DFT results

[PBEsol] L10 FePt (space group P4/mmm), at a pressure of 4 GPa: volume = 13.2 Å3/atom [measured: FePt (P4/mmm) at ambient pressure: volume 13.80 Å³/atom (diffraction)]